Calculated properties

trigonal Pb3Sn3Si2 (P3m1); SevenNet-l3i5 (machine-learned potential); elastic tensor component C44 7.39 GPa
orthorhombic Ti3ZrSi8 (C222), +1% isotropic strain within the (001) plane; PBE; volume per atom 15 A^3/atom
rhombohedral Sn2InAgLi4 (R-3m), ε_[11-20] = -0.75%, uniaxial; PBE; volume per atom 19 A^3/atom
Ni2Si (Fm-3m); PBE; crystal density 6.417 g/cm³; mean distance to the closest neighbouring atom 2.304 Å; average distance from the Ni site to its 10 nearest neighbors 2.517 Å [measured: Ni2Si (orthorhombic, Pnma): density 7.23 g/cm³]
AlBP2 (Pm), +1% uniaxial strain along [001]; mBJ; electron effective mass 0.44 mₑ
half-Heusler SnPdZr; revPBE; volume per atom 22 A^3/atom [measured: volume 21.05 Å³/atom (diffraction)]
orthorhombic GaInPSb (Pmm2), +2.4% isotropic strain within the (100) plane; PBE+D3+SOC (remark: without LO-TO splitting); top zone-centre optical mode 290 cm⁻¹
trigonal Zn3HgS3Se (P3m1), ε_[1-100] = +2%, uniaxial; HSE06; computed VBM–CBM gap 1.9 eV
tetragonal germanium ditelluride (P4_2/mnm); PBE; density of states within about 0.2 eV of the Fermi energy 0.919 states/eV per atom
monoclinic Nb3Hf3C2N4 (Cm); r2SCAN; crystal density 10.89 g/cm³; mean distance to the closest neighbouring atom 2.222 Å; a 16.49 Å; b lattice parameter 3.178 Å; unit-cell edge length c 5.518 Å; lattice angle β of the conventional cell 109.4 °
tetragonal Sn3MgO4 (P4mm); rev-vdW-DF2 (remark: doubtful: the cell is unstable against strain in DFT); elastic tensor component C11 100.8 GPa; elastic tensor component C12 75.84 GPa; elastic tensor component C13 10.80 GPa; elastic tensor component C33 18.81 GPa; elastic tensor component C44 -7.19 GPa
MgZn4S5 (R3m); r2SCAN; volume per atom 20 A^3/atom